{"compound": "tetragonal CuGaPdPt", "space_group": "P4mm", "method": "DFT-LDA", "DOS within ~0.2 eV of E_F [states/eV per atom]": 0.279, "average Fermi velocity [10⁵ m/s]": 8.421}
{"compound": "hexagonal CuSnU", "space_group": "P6₃/mmc", "method": "DFT (PBEsol)", "cell length a [angstrom]": 4.844, "lattice constant c [angstrom]": 5.636, "crystallographic density D_x [g/cc]": 12.19, "mean nearest-neighbour (NN) spacing [angstrom]": 2.804, "distance from copper to the closest atom in its first coordination shell [angstrom]": 2.797, "maximum first-shell bond length around copper [angstrom]": 3.132}
{"compound": "Ni2CoAl4", "space_group": "R-3m", "method": "EAM (force field)", "mean atomic volume [Å3/atom]": 17}
{"compound": "monoclinic ordered NiSi₀.₂₅Ge₀.₇₅", "space_group": "Pm", "system": "(010) in-plane biaxial strain of +1.5%", "method": "DFT-LDA", "remark": "doubtful", "E(ε) − E(0) [meV/atom]": 3.516}
{"compound": "TiNbTe", "space_group": "P4/nmm", "system": "on the lattice of TiNbSe", "method": "TPSS", "calculated bandgap energy [eV]": 0.0}
{"compound": "tetragonal platinum(II) sulfide", "system": "(001) in-plane biaxial strain of +1.5%", "method": "DFT-LDA", "m_h* (harmonic average over directions) [m₀]": 0.356, "E(ε) − E(0) [meV/atom]": 4.059, "avg. in-plane stress (+ = tension) [GPa]": 2.367}
{"compound": "Pb4Sb6S13", "space_group": "P1", "system": "at 1 GPa", "method": "SG4", "calculated minimum direct band gap [eV]": 0.912}
{"compound": "orthorhombic C₄CoLi₃", "space_group": "Immm", "method": "r²SCAN+rVV10", "DOS within ~0.2 eV of E_F [states/eV per atom]": 0.106, "electron spin polarization in an energy window around E_F [%]": -15.77, "largest on-site spin moment [μB]": 0.423}
{"compound": "naphthalene (C₁₀H₈)", "system": "pressurized to 1 GPa", "experiment": "C10H8 (P21/c): a = 5.708, b = 9.068, c = 14.421 Å (single crystal, 173 K, single-crystal X-ray diffraction, on the paper's own axes)", "method": "r²SCAN+D3(BJ)", "cell length a [angstrom]": 7.537, "unit cell dimension b [angstrom]": 5.749, "lattice constant c [angstrom]": 7.736, "crystallographic density D_x [g/cc]": 1.384, "mean nearest-neighbour (NN) spacing [angstrom]": 1.119, "distance from hydrogen to the closest atom in its first coordination shell [angstrom]": 1.081}
{"compound": "tetragonal NaNbO₄Rb₂", "space_group": "I4̄2m", "method": "vdW-DF2", "mean atomic volume [Å3/atom]": 22}
{"compound": "rhombohedral Nb₄Se₁₀W", "space_group": "R3m", "method": "rVV10", "calculated bandgap energy [eV]": 0.0}
{"compound": "rhombohedral CrS₂Sn", "space_group": "R3̄m", "system": "ferromagnetic alignment", "method": "DFT (r2SCAN)", "mean atomic volume [Å3/atom]": 21}
{"compound": "cubic molybdenum diselenide", "space_group": "Pa3̄", "method": "DFT-LDA", "remark": "doubtful", "mean atomic volume [Å3/atom]": 19}
{"compound": "monoclinic ordered Ge₀.₈Si₀.₂C", "space_group": "Cm", "system": "+1% [010] uniaxial strain", "method": "DFT (PBEsol)", "E(ε) − E(0) [meV/atom]": 0.899, "applied uniaxial stress (σ > 0 for tension) [GPa]": 2.374}
{"compound": "triclinic BiS₄Sb", "space_group": "P1", "method": "B1WC", "calculated bandgap energy [eV]": 1.7}
{"compound": "trigonal Co₉FeN₃Ni₂", "space_group": "P3̄m1", "method": "DFT (r2SCAN)", "formation energy from the elements [eV/atom]": 0.0}
{"compound": "Cs2CoF5", "space_group": "P4/mmm", "method": "r²SCAN+rVV10", "magnetization M [μ_B/atom]": 0.0}
{"compound": "trigonal AlB₂N₂Sb", "space_group": "P3m1", "method": "DFT (r2SCAN)", "spectral reflectance at 589 nm [%]": 14.08, "refractive index n (λ = 589 nm)": 1.729, "optical constant k at λ = 589 nm": 0.776, "refractive index n (λ = 193 nm)": 2.870, "optical constant k at λ = 193 nm": 1.396}
{"compound": "triclinic C₂₀H₁₃Br₂As", "space_group": "P1̄", "method": "r²SCAN+D3(BJ)", "average electron effective mass [m₀]": 2.80}
{"compound": "tetragonal O₅Sc₂Sr₂", "space_group": "P4/mmm", "system": "-3% [100] uniaxial strain", "method": "SCAN+rVV10", "mean atomic volume [Å3/atom]": 14}
{"compound": "monoclinic CsHP", "space_group": "C2/m", "method": "DFT (r2SCAN)", "m_h* (harmonic average over directions) [m₀]": 0.620, "polycrystalline shear modulus in the Voigt-Reuss-Hill approximation [GPa]": 6.06, "Young's modulus (Voigt–Reuss–Hill average) [GPa]": 15.51, "Hill-averaged Poisson ratio": 0.280, "polycrystalline longitudinal elastic wave velocity v_l [km s⁻¹]": 2.452}
{"compound": "antiperovskite Ba3SnO", "space_group": "Pm-3m", "system": "+1.5% biaxial strain in the (001) plane", "experiment": "unstrained Ba3SnO (Pm-3m): volume = 32.34 Å³/atom (diffraction)", "method": "r²SCAN+SOC", "mean atomic volume [Å3/atom]": 33}
{"compound": "orthorhombic GaNiPdSiSr", "space_group": "Pma2", "method": "DFT (r2SCAN)", "cell length a [angstrom]": 5.977, "unit cell dimension b [angstrom]": 9.940, "lattice constant c [angstrom]": 6.040, "crystallographic density D_x [g/cc]": 6.489, "mean nearest-neighbour (NN) spacing [angstrom]": 2.566}
{"compound": "cubic Cs₂I₆Th", "space_group": "Fm3̄m", "method": "DFT (r2SCAN)", "calculated minimum direct band gap [eV]": 3.501}